First-principles data

θ-Al₂O₃, (100)-oriented surface, film thickness 22.9 Å; DFT (LDA) (remark: doubtful: it includes the strain energy of another functional's geometry); surface energy 0.94 J/m2; vs experiment: Al2O3 (phase not stated): mean surface energy 0.905 J/m² (face)
Na4LiF5 [R-3m], neutral Na vacancy (site 1 of 2), 30-atom cell, from the pure elements; DFT (PBEsol); formation energy 6.16 eV
MnP₂SnSe₄S₂, 2D slab; hybrid DFT (HSE06); largest spin moment on one atom 4.373 μB
MnFeP2Te6 [R3]; rVV10 (remark: doubtful); net magnetic moment 0.21 μB/atom
rutile VO2 [P42/mnm], (100) surface, 6.8 Å film; DFT (PBEsol); mean distance to the nearest neighbour 1.824 Å; distance between the film's outermost nuclei 6.473 Å; shortest distance between two atoms 1.773 Å
hexagonal WO3 [P6/mmm]; PET-OMat-S (machine-learned potential); volume 15.7 Å³/atom; vs experiment: volume 14.99 Å³/atom (diffraction)
Si₂CN₄ [Aea2], (100)-oriented surface, film thickness 11.1 Å; DFT (PBE); electron affinity 2.83 eV
Al₃NPAs [P3m1], (112̄0)-oriented surface, film thickness 7.3 Å; SCAN; ionization energy 5.51 eV
SrZrO3 [Pnma]; PW91; theoretical smallest direct gap 3.747 eV
ordered Na₀.₂₅Li₁.₇₅O [P4̄3m]; HSE06@PBE; theoretical widest gap near the Fermi level 6.051 eV; theoretical gap between filled and empty levels 6.051 eV
scacchite (MnCl₂) [R3̄m], 2D slab, 3-layer; DFT (LDA) (remark: not the ground state); electron affinity 5.13 eV
ordered In₀.₆Ga₀.₄As₀.₆Sb₀.₄ [R3m], (112̄0)-oriented surface, film thickness 8.8 Å; DFT (PBE); theoretical band gap 0.77 eV